Simulation summary

crystal  space group  case  observed  functional  remark  energy of formation [eV/atom]
trigonal TaReS₃Te  P3m1  -  -  DFT (LDA)  doubtful: it includes the strain energy of another functional's geometry  -0.58
monoclinic Li₆Hf₂S₇  C2/c  -  -  DFT-PBE  -  -1.45
monoclinic Ag₆GeWS₈  Pm  -  -  DFT-PBEsol  -  -0.24
trigonal TiSnSe₄  P3m1  P3m1 ordering, 50% unlike pairs  -  rVV10  -  -0.63
hexagonal niobium mononitride (NbN)  P6₃mc  -  NbN (hexagonal): formation enthalpy = -56.8 kcal/mol  BLYP  doubtful: it includes the strain energy of another functional's geometry  -0.98
BaMgSeTe  R3m  -  -  revPBE+D3(BJ)  -  -1.51
Ni2In-type Fe₂Ge  -  -  -  DFT-PBEsol  -  -0.09
Mo3N2  R3m  -  -  PET-OMat-S (machine-learned potential)  -  -0.22
orthorhombic Mg₆GaSb  Pmm2  -  -  DFT-PBEsol  -  -0.09
rutile titania  P4₂/mnm  -  formation enthalpy = -943.9 kJ/mol, or -3.261 eV/atom (298 K, CODATA review of thermochemical data)  SevenNet-l3i5+D3(BJ) (machine-learned potential)  -  -3.05
orthorhombic La₄Se₃S₂O₂  Amm2  -  -  PW91  -  -2.22
orthorhombic IrSnO₄  Cmmm  -  -  MACE-MPA-0 (machine-learned potential)  -  -1.29
monoclinic VZnAs  C2  -  -  DFT-PBE  doubtful: it includes the strain energy of another functional's geometry  -0.04
trigonal Cd₃ZnS₂Se₂  P3m1  -  -  MACE-MPA-0 (machine-learned potential)  -  -0.65
rhombohedral TlNbCGe  R3m  -  -  PET-MAD-S 1.6 (machine-learned potential)  -  0.41
monoclinic CrTaTe₄  P2/m  -  -  rev-vdW-DF2  -  -0.22
YMnC  P4/nmm  -  -  DFT-r2SCAN  doubtful: it includes the strain energy of another functional's geometry  -0.19
Tl4GeSnF12  P-3m1  -  -  DFT-PBE  doubtful: it includes the strain energy of another functional's geometry  -2.18
tetragonal LuNi₂B₂Si  I4/mmm  -  -  DFT-PBEsol  -  -0.16
cubic cadmium diphosphide (CdP₂)  Pa3̄  -  -  DFT-PBE  -  0.17
cubic perovskite calcium manganate  -  -  CaMnO3 (Pnma): formation enthalpy = -1238 kJ/mol (powder)  PW91  not the ground state; doubtful: it includes the strain energy of another functional's geometry  -2.44
tetragonal CoPtAl₂  P4/mmm  -  -  optB86b-vdW  doubtful: it includes the strain energy of another functional's geometry  -0.77
monoclinic Mo₃Fe₃SnGe  Pm  -  -  DFT-PBE  -  0.11
monoclinic Sn₂Ge₃Si₃  Pm  -  -  DFT-r2SCAN  -  0.12
orthorhombic FeMnB₂  Amm2  -  -  DFT-PBE  -  -0.45
orthorhombic Na₂Mg₂NiGa  Fmmm  -  -  DFT-PBE  -  0.09
tetragonal In₂GaP₃  I4̄m2  -  -  PET-MAD-S 1.6 (machine-learned potential)  -  -0.40
ThZn4C4  I4/m  -  -  PET-OMat-S (machine-learned potential)  -  0.70
tetragonal Fe₂RhNi  P4/mmm  -  -  DFT-PBE  doubtful  0.01
trigonal GaInAs₂  P3m1  -  -  DFT-PBEsol  -  -0.21
monoclinic Al₂TaNbO₈  Cm  -  -  r2SCAN+rVV10  doubtful: it includes the strain energy of another functional's geometry  -3.19
rhombohedral Al₃GaAs₄  R3m  -  -  DFT-PBE  -  -0.45